First-principles data

r2SCAN+rVV10 gives Te substituting for Ca in CaF2 (space group Fm-3m) (1 in 8) a calculated largest spacing between adjacent energy levels near the Fermi level of 2.970 eV and a calculated occupied-unoccupied gap of 1.756 eV. As measured, undoped CaF2 (Fm-3m) has a band gap of 12.0 eV (298 K).

HISS gives substitutional Ba on the Sr site (5-fold site) in Sr5O4 (space group I4/m, #87) (on 1 of 20 sublattice sites) a calculated largest spacing between adjacent energy levels near the Fermi level of 2.959 eV and a calculated occupied-unoccupied gap of 0.594 eV.

DD-RSH-CAM gives Cd substituting for Zn in Y2NiZnO6 (space group R-3) (1 in 4) a calculated largest spacing between adjacent energy levels near the Fermi level of 3.120 eV and a calculated occupied-unoccupied gap of 3.120 eV.

hybrid DFT (HSE06) gives substitutional In on the Mg site in MgPtO3 (space group R3c, #161) (on 1 of 8 sublattice sites) (remark: doubtful: the moment doesn't fit the electron count, so bands are partly filled on this k-mesh) a calculated largest spacing between adjacent energy levels near the Fermi level of 2.394 eV, a calculated occupied-unoccupied gap of 0.000 eV, a net magnetic moment of the simulation cell (spin only) of 0.713 Bohr magnetons and a largest local magnetic moment (spin contribution) of 0.129 Bohr magnetons.

DFT-PBEsol predicts that a neutral In vacancy (site 2 of 2) in In3Al2N5 (space group R-3m) (40-atom cell) (remark: doubtful: the moment doesn't fit the electron count, so bands are partly filled on this k-mesh) has a calculated largest spacing between adjacent energy levels near the Fermi level of 1.319 eV and a calculated occupied-unoccupied gap of 0.000 eV. When Al0.40In0.60N (alloy, P63mc) is measured, the optical gap is 2.3 eV (film, 298 K, apparent gap, high residual carrier concentration, optical transmittance).

hybrid DFT (HSE06) predicts that Mo2S3Te (space group Pmm2, #25) has a calculated largest spacing between adjacent energy levels near the Fermi level of 0.759 eV and a calculated occupied-unoccupied gap of 0.759 eV.

hybrid DFT (HSE06) gives Ru substituting for Ag in Ag2ZnSnS4 (space group I-42m) (1 in 10) (remark: doubtful) a calculated largest spacing between adjacent energy levels near the Fermi level of 0.492 eV and a calculated occupied-unoccupied gap of 0.492 eV.

OFR2 gives Nb substituting for Al (4-fold site) in Ca2Al2O5 (space group Ima2) (1 in 8) a calculated largest spacing between adjacent energy levels near the Fermi level of 2.088 eV and a calculated occupied-unoccupied gap of 1.396 eV.

vdW-DF2 predicts that a neutral S-on-Se antisite in Pb4SSeTe2 (space group Pm) (32-atom cell) has a calculated largest spacing between adjacent energy levels near the Fermi level of 0.331 eV and a calculated occupied-unoccupied gap of 0.331 eV.

hybrid DFT (HSE06) gives substitutional Ti on the Mo site (site 1 of 2) in β-MgMoO4 (space group C2/m, #12) (on 1 of 4 sublattice sites) a calculated largest spacing between adjacent energy levels near the Fermi level of 2.649 eV, a calculated occupied-unoccupied gap of 2.531 eV, a net magnetic moment of the simulation cell (spin only) of 2 Bohr magnetons and a largest local magnetic moment (spin contribution) of 0.776 Bohr magnetons. As measured, MgMoO4 (C2/m) has an optical gap of 4.97 eV (the energy at which the edge's Urbach tails converge, from 100 to 500 K, by optical absorption, on a single crystal).

HSEsol gives CsBrF6 (space group R-3m) a calculated largest spacing between adjacent energy levels near the Fermi level of 4.975 eV and a calculated occupied-unoccupied gap of 4.975 eV.

evGW@r2SCAN gives Mg4SnSiO8 (space group P3m1) a calculated largest spacing between adjacent energy levels near the Fermi level of 6.458 eV and a calculated occupied-unoccupied gap of 6.458 eV.